| Formula | Symmetry | Functional | Result | measured |
|---|---|---|---|---|
| CeNbSi | P4/nmm | r2SCAN | volume 22 Å³ per atom | - |
| CaMg2F6 | Pbcn | r2SCAN | volume 12 Å³ per atom | - |
| RbGeBr3 | P2_1/m | r2SCAN+rVV10 | magnetic moment 0.0 μB per atom | - |
| PbZnF6 | R-3 | HSE06 | theoretical least direct gap 4.09 eV | - |
| Ba3GeO5 | I4/mcm | r2SCAN | formation energy -2.7 eV per atom | - |
| CsOsSn4 | I4/mcm | PBE | density 6.72 g/cm³; cohesive energy 3.64 eV/atom; states at Fermi level 1.02 per eV per atom | - |
| C15 LaRh2 | Fd-3m | r2SCAN | density 10.22 g/cm³; energy above competing phases -105 meV/atom; cohesive energy 5.67 eV/atom; states at Fermi level 0.41 per eV per atom | - |
| GaSe:Be ([Be] = 10^17.55 cm⁻³, growth temperature 800 °C, anion share 1) | - | VASP (PBEsol) | log10 of the holes per cm³ 17.17; log10 of the compensating charge per cm³ 16.34; supersaturation -0.110 eV | - |
| Sr2PdAu | P2_1/m | r2SCAN | formation energy -0.7 eV per atom | - |
| ScHf10N12 | C2/m | r2SCAN | formation energy -1.9 eV per atom | - |
| LaRu3B2 | P6/mmm | r2SCAN | volume 14 Å³ per atom | volume 13.63 Å³/atom (diffraction) |
| (110) Ba2ZnN2 surface | I4/mmm | r2SCAN+rVV10 | ionisation energy by the slab's functional 2.91 eV; electron affinity by the slab's functional 2.25 eV | - |
| ThAs2 | P4/nmm | PBE | magnetic moment 0.0 μB per atom | - |
| (0001) Al2WO6 surface | P-31m | HSE06, with the vacuum from r2SCAN+rVV10 | ionisation energy by HSE06 9.74 eV; electron affinity by HSE06 5.93 eV | - |
| Zr2AlGe | Amm2 | LDA | density 6.39 g/cm³; states at Fermi level 0.47 per eV per atom | - |
| (11-21) Mg2Sn surface | P-62m | r2SCAN | surface energy 0.6 J/m² | - |